{"formula": "chalcopyrite GaAgTe₂", "observed": "band gap = 1.35 eV (chalcopyrite)", "xc": "HSE06", "theoretical band gap [eV]": 1.2}
{"formula": "FeLuO₃ orthoferrite", "observed": "band gap = 2.06 eV (orthorhombic perovskite, powder, UV-vis absorbance)", "xc": "vdW-DF-cx", "theoretical band gap [eV]": 0.5}
{"formula": "defect chalcopyrite In₂CdTe₄", "sg": "I4̄, tetragonal", "observed": "band gap = 1.27 eV (optical absorption)", "xc": "B3LYP", "theoretical band gap [eV]": 1.8}
{"formula": "Na₇Co₂O₆ (sodium cobalt oxide)", "sg": "C2/c, monoclinic", "observed": "volume = 14.47 Å³/atom (diffraction)", "xc": "revPBE", "volume [Å³ per atom]": 15}
{"formula": "Cs₃Sb₂Br₉", "sg": "P3̄m1, trigonal", "observed": "a = 7.902, c = 9.712 Å (layered vacancy-ordered perovskite, 300 K, powder XRD)", "xc": "PBE+D3", "lattice constant a [Å]": 7.902, "lattice constant c [Å]": 9.743}
{"formula": "tetragonal CsO2", "sg": "I4/mmm", "xc": "HSE06", "theoretical least direct gap [eV]": 2.05}
{"formula": "stannite-type SnCdCu₂Se₄", "xc": "revPBE", "formation energy [eV per atom]": -0.3}
{"formula": "SnGeS₃", "sg": "P2₁/c, monoclinic", "observed": "b = 10.22, c = 6.873 Å (on the paper's own axes)", "xc": "PBE0", "lattice constant a [Å]": 7.904, "lattice constant b [Å]": 10.835, "lattice constant c [Å]": 6.847, "cell angle β [degrees]": 105.68}
{"formula": "chalcopyrite CdGeAs2", "sg": "I-42d", "observed": "band gap = 0.53 eV", "xc": "r²SCAN-L", "theoretical band gap [eV]": 0.0}
{"formula": "α-ZnLiPO₄", "observed": "volume = 12.02 Å³/atom (diffraction)", "xc": "PBE", "volume [Å³ per atom]": 13}
{"formula": "FeB-type HfSi", "sg": "Pnma", "observed": "formation enthalpy = -142.26 kJ/mol, or -0.73719 eV/atom", "xc": "LAK", "formation energy [eV per atom]": -0.8}
{"formula": "chalcopyrite InCuSe₂", "sg": "I4̄2d, tetragonal", "observed": "cohesive energy = 3.239 eV per atom (heat of atomization)", "xc": "r2SCAN", "cohesive energy [eV per atom]": 3.40}
{"formula": "tetragonal Pb₂CsBr₅", "xc": "PBE0", "elastic constant C33 [GPa]": 12.8, "elastic constant C44 [GPa]": 6.4, "elastic constant C66 [GPa]": 13.8}
{"formula": "orthorhombic Sb₂Se₃", "sg": "Pnma, orthorhombic", "observed": "highest zone-centre phonon = 213 cm⁻¹ (at 300 K, by Raman spectroscopy, on a single crystal)", "xc": "PET-OMat, harmonic, on a structure that the potential relaxed and DFT didn't", "remark": "without LO-TO splitting", "highest zone-center phonon frequency [cm⁻¹]": 222}
{"formula": "L12 FePt3", "sg": "Pm-3m", "observed": "ordered moment = 3.3 μB (Cu3Au type, for Fe, 0 K, saturation moment)", "xc": "HSE06", "spin moment of Fe [μB]": 3.86, "spin moment of Pt [μB]": 0.57}
{"formula": "CoSb₃ skutterudite", "observed": "bulk modulus = 84 GPa (skutterudite)", "xc": "B3LYP", "bulk modulus [GPa]": 77}
{"formula": "KAsSe₂", "sg": "Cc, monoclinic", "xc": "PBE+D3", "formation energy [eV per atom]": -0.6}
{"formula": "half-Heusler CoTiSb", "observed": "longitudinal speed of sound = 5.691 km/s (half-Heusler, ceramic), transverse speed of sound = 3.23 km/s (half-Heusler, ceramic), Debye temperature = 416 K (polycrystal, from elastic constants, from speeds of sound)", "xc": "rev-vdW-DF2", "longitudinal speed of sound [km/s]": 5.75, "transverse speed of sound [km/s]": 3.19, "Debye temperature [K]": 412}
{"formula": "cubic Laves phase Al₂Yb", "xc": "r²SCANh", "formation energy [eV per atom]": -0.5}
{"formula": "t-Na₃SbS₄", "xc": "r²SCAN+rVV10, corrected for spin-orbit coupling", "formation energy [eV per atom]": -0.9}
{"formula": "SnTi₂C MAX phase", "observed": "shear modulus = 83.9 GPa, Young's modulus = 207.4 GPa, Poisson's ratio = 0.24", "xc": "OFR2", "isotropic shear modulus [GPa]": 99.3, "isotropic Young's modulus [GPa]": 243, "isotropic Poisson's ratio": 0.226, "elastic constant C11 [GPa]": 278, "elastic constant C12 [GPa]": 87.3, "elastic constant C13 [GPa]": 79.7}
{"formula": "hawleyite (CdS)", "observed": "formation enthalpy = -147.6 kJ/mol, or -0.7651 eV/atom (powder, 298 K, oxide melt drop solution calorimetry)", "xc": "optB88-vdW", "formation energy [eV per atom]": -0.7}
{"formula": "Ca₂CuO₃ (calcium copper oxide)", "sg": "Immm, orthorhombic", "xc": "RPBE", "isotropic shear modulus [GPa]": 54.0, "isotropic Young's modulus [GPa]": 137, "isotropic Poisson's ratio": 0.270, "elastic constant C11 [GPa]": 160, "elastic constant C12 [GPa]": 23.0, "elastic constant C13 [GPa]": 40.6}
{"formula": "L21 SnNiCu₂", "xc": "AM05", "net magnetic moment [μB per atom]": 0.0}
{"formula": "RbPb2Br5", "sg": "I4/mcm", "xc": "BEEF-vdW", "formation energy [eV per atom]": -1.2}
{"formula": "AlB2-type ScB₂", "xc": "vdW-DF2", "elastic constant C33 [GPa]": 350, "elastic constant C44 [GPa]": 162, "elastic constant C66 [GPa]": 202}
{"formula": "CeAl2", "sg": "Fd-3m", "observed": "volume = 21.74 Å³/atom (diffraction)", "xc": "rev-vdW-DF2", "volume [Å³ per atom]": 21}
{"formula": "intermetallic Pd₂HfIn", "sg": "Fm3̄m, cubic", "xc": "PBEsol", "volume [Å³ per atom]": 17}
{"formula": "colquiriite-type AlSrLiF₆", "observed": "a = 5.084, c = 10.21 Å (LiCaAlF6 type)", "xc": "HSE06+D3", "lattice constant a [Å]": 5.043, "lattice constant c [Å]": 10.205}
{"formula": "antiferroelectric orthorhombic HfPbO₃", "observed": "volume = 14.12 Å³/atom (diffraction)", "xc": "HSE06+D3", "volume [Å³ per atom]": 14}
{"formula": "L12 Rh₃Ta", "xc": "LAK", "net magnetic moment [μB per atom]": 0.0}
{"formula": "B2 RuHf", "observed": "formation enthalpy = -183.6 kJ/mol (calorimetry)", "xc": "MACE-MPA-0 (a learned potential that was trained on PBE), at its own relaxed structure and not DFT's", "formation energy [eV per atom]": -0.8}